Simulation summary

Within DFT-HSE06, Ir_Os in Li4OsH6 (R-3c) (1 in 4) (remark: doubtful) is found to have a total spin magnetic moment of the cell of 0.250 μB and a largest on-site spin moment of 0.061 μB.

Within DFT-HSE06, SrPd2Ga3 (P6/mmm) is found to have an electronic density of states near the Fermi level (within about 0.4 eV) of 0.394 states/eV per atom.

a (100)-oriented YFeB surface (P4/nmm) (3.5 Å film) was studied in DFT-HSE06, where its magnetic moment per atom equals 0.67 μ_B/atom.

Within BEEF-vdW, Ti_Cu in tetra-auricupride (AuCu) (1 in 16) is found to have an electronic density of states near the Fermi level (within about 0.4 eV) of 0.360 states/eV per atom.

a (010)-oriented CrIr5 surface (Cmmm) (22.7 Å film) was studied in DFT-HSE06, where its magnetic moment per atom equals 0.18 μ_B/atom.

a (0001)-oriented RhZn2Ga surface (P63/mmc) (7.9 Å film) was studied in DFT-HSE06, where its calculated energy gap equals 0.00 eV.

Within DFT-HSE06, a (10-10)-oriented NiZn2Al6 surface (P-62m) (6.0 Å film) is found to have an electronic density of states near the Fermi level (within about 0.2 eV) of 0.283 states/eV per atom.

Y2Cu2Ga (Cmmm) was studied in DFT-r2SCAN, where its electronic density of states near the Fermi level (within about 0.2 eV) equals 0.584 states/eV per atom.

Within vdW-DF-C09, neutral S_Mo (site 2 of 2) in VMo2NbS8 (Cm) (24-atom cell) is found to have an electronic density of states near the Fermi level (within about 0.4 eV) of 0.439 states/eV per atom.

A neutral Ni-on-Al antisite (12-fold site) in TiNiAl2 (P3m1) (36-atom cell, from the pure elements) was studied in DFT-PBEsol, where its formation enthalpy equals -0.75 eV.

Neutral V_S (next to 1 S) in a sheet of AsS2 (30-atom cell) was studied in vdW-DF-C09, where its conduction band minimum below the vacuum level equals 3.83 eV.

PtCu3 (P63/mmc) was studied in DFT-r2SCAN, where its lattice parameter along the a axis equals 5.220 angstrom and its cell parameter along the c axis equals 4.238 angstrom.

Within DFT-PBEsol, neutral V_La in La2PdAgGe2 (P-6m2) (24-atom cell) is found to have an electronic density of states near the Fermi level (within about 0.4 eV) of 0.728 states/eV per atom.

a (101)-oriented MgZrN2 surface (I41/amd) (8.0 Å film) was studied in HISS, where its calculated energy gap equals 3.25 eV.

a (0001)-oriented TaNb2Co9 surface (R-3m) (6.2 Å film) was studied in DFT-PBEsol, where its electronic density of states near the Fermi level (within about 0.2 eV) equals 1.098 states/eV per atom, its spin polarisation of the electronic states near the Fermi level equals -68.02 % and its largest on-site spin moment equals 0.983 μB.

Bi3Se4 (R-3m) was studied in r2SCAN+rVV10 (remark: doubtful: it includes the strain energy of another functional's geometry), where its enthalpy of formation equals -0.35 eV/atom. Experimentally, it has a formation enthalpy of -204.5 kJ/mol (powder, 298 K, EMF of concentration cells).

Ni17PtSi6 (C2) was studied in DFT-PBEsol, where its electronic density of states near the Fermi level (within about 0.4 eV) equals 0.778 states/eV per atom.

Within DFT-PBEsol, Pb_Ag in Mg13Ag2 (P-1) (1 in 6) (remark: doubtful: it relaxed to a cell whose proportions differ from the given one's by over 8%) is found to have an energy of substitution of 0.58 eV.

Within HISS, a (110)-oriented W5Ag2 surface (C2/m) (13.1 Å film) is found to have a calculated energy gap of 0.00 eV.

BaAs2P (C2/m) was studied in DFT-HSE06, where its atomic volume equals 26.9 A^3/atom.

AgBSe2 (I-42d) was studied in DFT-r2SCAN, where its density equals 6.011 g/cm3, its average distance from each atom to its closest neighbor equals 2.230 angstrom, its lattice parameter along the a axis equals 5.783 angstrom, its cell parameter along the c axis equals 9.140 angstrom and its mean bond length at the Ag site for 4-fold coordination equals 2.653 angstrom.

Within MACE-MPA-0 (machine-learned potential), a (010)-oriented Sr2PdAuIn4 surface (Amm2) (6.8 Å film) is found to have a surface energy of 0.67 J m-2.

A (101) thin film of Pt4AgCu5 (about 8 Å thick ({501} on the underlying tetragonal axes), with Co for the outermost Cu) was studied in DFT-HSE06, where its workfunction equals 4.71 eV.

Within BLYP, a (110)-oriented Nb2VMo surface (Fm-3m) (11.2 Å film) (remark: doubtful: it includes the strain energy of another functional's geometry) is found to have a surface energy of 1.88 J m-2.

NaBTiO4 (I-4) was studied in r2SCAN+D3(BJ)-ATM, where its electron effective mass m* equals 4.44 m0.

Within HISS, Sr2IrZn (R3m) is found to have an electronic density of states near the Fermi level (within about 0.4 eV) of 0.494 states/eV per atom.

Within DFT-PBEsol, a (10-10)-oriented Y3PTe2 surface (P-3m1) (3.6 Å film) (remark: doubtful) is found to have an electronic density of states near the Fermi level (within about 0.2 eV) of 0.773 states/eV per atom.

Within DFT-PBEsol, a (10-10)-oriented cesium dibromoiodide surface (R-3m) (11.1 Å film) is found to have an ionization potential (IP) of 5.83 eV.

Within DFT-HSE06, Ga substituting for In in InAlB4N6 (P3m1) (1 in 4) is found to have a calculated widest band gap in the vicinity of the Fermi level of 1.956 eV and a calculated HOMO-LUMO energy gap ΔEHL of 1.956 eV.

La3PdGa3Ge2 (P-62m) was studied in SCAN+rVV10 (remark: doubtful: it includes the strain energy of another functional's geometry), where its enthalpy of formation equals -0.86 eV/atom.

a (100)-oriented BaBiS2F surface (P4/nmm) (4.2 Å film) was studied in r2SCAN+SOC, where its ionization potential (IP) equals 5.91 eV.

Au5Ni4 (I4/mmm) was studied in EAM (force field), where its shear modulus (VRH average) equals 34.23 GPa, its VRH-averaged elastic modulus E equals 95.20 GPa, its elastic stiffness c11 equals 201.4 GPa, its elastic stiffness c12 equals 104.8 GPa, its elastic stiffness c13 equals 134.7 GPa and its elastic stiffness c33 equals 155.7 GPa.